First-principles data

Compound, Symmetry, System, Functional, Remark, Result, experiment
Li₆Zn₂Ta₅Sb₅O₃₀, P1, -, r2SCAN meta-GGA, -, density 6.84 g/cc; formation energy ΔEcp relative to the most competing phases 37 meV atom⁻¹; cohesive energy per atom 5.42 eV/atom, -
MgGe4Se5, R3m, -, HSE06 hybrid DFT, -, calculated band gap Eg 0.64 eV, -
beryllium nitride, R3m, -, r2SCAN+rVV10, -, shear modulus 172 GPa; Young's modulus 410 GPa, -
gamma-manganese(II) sulfide, P6₃mc, -, "HSE06, on the structure from r2SCAN+rVV10, of the electrons alone, at long wavelengths", -, refractive index anisotropy (Δn) 0.026; RI 2.254, "refractive index = 2.45 (wurtzite, at 589 nm, mean over directions)"
MgAlSbTe, Pna21, (210) surface, r2SCAN meta-GGA, -, specific surface energy 0.36 J m-2, -
NaLiN2, Pnma, -, r2SCAN meta-GGA, -, calculated minimum direct energy gap 1.01 eV, -
rubidium vanadium tungsten oxide (RbVWO₆), Cc, -, r2SCAN meta-GGA, -, volume 14.5 Å^3/atom, -
vanadium dioxide(M1), -, -, r2SCAN+U, -, density 4.64 g/cc; formation energy ΔEcp relative to the most competing phases 9 meV atom⁻¹, density = 4.65 g/cm³
Mn-Ni-Al compound Mn₇Ni₄Al₅, P4̄3m, -, "r2SCAN, quasi-harmonic to first order", -, "r2SCAN-calculated average linear thermal expansivity at T = 300 K 15.0 ppm/K; linear thermal expansivity α averaged from 300 K to 1000 K using the r2SCAN meta-GGA 15.8 ppm/K; Grüneisen γ (300 K, r²SCAN) 1.77; αV BT (300 K, r²SCAN) 5.23 MPa/K", -
chromium(II) fluoride, P2₁/c, temperature: 300, Boltzmann equation in the hybrid HSE06, without scattering by spins, average lattice thermal conductivity at 300 K from the Boltzmann transport equation (HSE06) 5.64 W/(m·K); HSE06 lattice thermal conductivity along the least conductive direction at 300 K 2.06 W/(m·K); maximum-to-minimum directional phonon thermal conductivity ratio at 300 K from HSE06 4.7, -
NaYVWO₆, P2₁, -, r2SCAN+U, -, calculated band gap Eg 1.12 eV, -
tin tungstate, C2/c, -, HSE06 hybrid DFT, -, calculated minimum direct energy gap 3.24 eV; calculated band gap with SOC 3.10 eV, "SnWO4 (β (cubic), P213): band gap = 2.7 eV (direct, approximate); SnWO4 (β, P213): band gap = 2.7 eV (approximate)"
ordered Ga₀.₇₅Al₀.₂₅N, Cm, -, r2SCAN meta-GGA, -, enthalpy of formation -0.89 eV/atom, -
KSbSe2, C2/c, -, r2SCAN+rVV10, -, volume 32.1 Å^3/atom, KSbSe2 (P-1): volume = 30.48 Å³/atom (diffraction)
PbCu2O2, C2/c, -, r2SCAN+U, -, volume 15.1 Å^3/atom, volume = 15.08 Å³/atom (diffraction)
BaLu2O4, Cmcm, -, r2SCAN meta-GGA, -, incompressibility 133 GPa, -
zinc aluminum tin nitride (ZnAl₂SnN₄), Pc, (001) facet, r2SCAN meta-GGA, may be polar, specific surface energy 2.11 J m-2, -
bismuth molybdenum telluride (Bi₂MoTe₂), Pmm2, -, r2SCAN+rVV10, -, net spin moment 0.00 μB per atom, -
aluminum tantalum oxide (AlTa₂O₆), P4₂/mnm, -, HSE06 hybrid DFT, -, calculated minimum direct energy gap 1.54 eV; calculated band gap with SOC 1.44 eV, -
AgSbTe2, P-421m, -, r2SCAN+rVV10, without spin-orbit coupling, calculated band gap Eg 0.06 eV, "AgSbTe2 (alloy, Fm-3m): band gap = 0.38 eV (infrared diffuse reflectance edge)"
hafnium tantalum phosphide (HfTaP₂), P6₃/mmc, -, r2SCAN meta-GGA, -, volume 16.9 Å^3/atom, -
BaTa2Si4O14, Pc, -, r2SCAN meta-GGA, -, calculated minimum direct energy gap 4.70 eV, -
barium scandium oxide (Ba₄ScO₄), I4/m, (112) facet, DFT (PBEsol), perhaps lowered by a distortion, specific surface energy 0.36 J m-2, -
CsIrTaO6, Imma, -, r2SCAN meta-GGA, -, volume 15.4 Å^3/atom, -